DFT results

Crystal  Symmetry  measured  Functional  Result
SrZnPF  P4/nmm  -  DD-r2SCANH with spin-orbit coupling  excess of the least direct gap over the band gap by DD-r2SCANH 0.00 eV
cubic N1 O1 Pa1  F4̄3m, cubic  -  r2SCAN+rVV10  formation energy -3.1 eV per atom
full-Heusler Rh₂NiSn  -  -  r2SCAN meta-GGA  calculated band gap 0.0 eV
rhombohedral Br4 Mn1 Tl1  R3̄, rhombohedral  -  r2SCAN meta-GGA  magnetic moment 0.7 μB per atom
trigonal B1 F4 Hg2  P3̄m1, trigonal  -  r2SCAN meta-GGA  formation energy -2.2 eV per atom
tetragonal La1 P2 Rh2  I4/mmm, tetragonal  -  r2SCAN meta-GGA  volume 18 Å³ per atom
α-BeI2  Ibam  density 4.325 g/cm³ (orthorhombic, 298 K); BeI2 (phase not stated): cohesive energy 2.52 eV per atom (heats of formation)  r2SCAN+rVV10  density 4.28 g/cm³; energy above competing phases 13 meV/atom; cohesive energy 2.90 eV/atom
cubic Ag1 Cl6 Rb2 Rh1  Fm3̄m, cubic  -  HSEsol  volume 25 Å³ per atom
triclinic Cl4 Cr5 S3  P1, triclinic  -  r2SCAN+rVV10  magnetic moment 0.0 μB per atom
Li2MnO3  R-3m  Li2MnO3 (C2/m): ordered moment 2.296 μB (single crystal, for Mn, 10 K, single-crystal neutron diffraction)  r2SCAN+U  largest atomic moment 2.60 μB; magnetisation 0.52 T; lead of parallel spins over the best other order 2.4 meV per magnetic atom
rhombohedral SiCH₆  R3, rhombohedral  -  r2SCAN+D4  volume 11 Å³ per atom
SnBiAsTe  F-43m  -  r2SCAN+rVV10  formation energy -0.1 eV per atom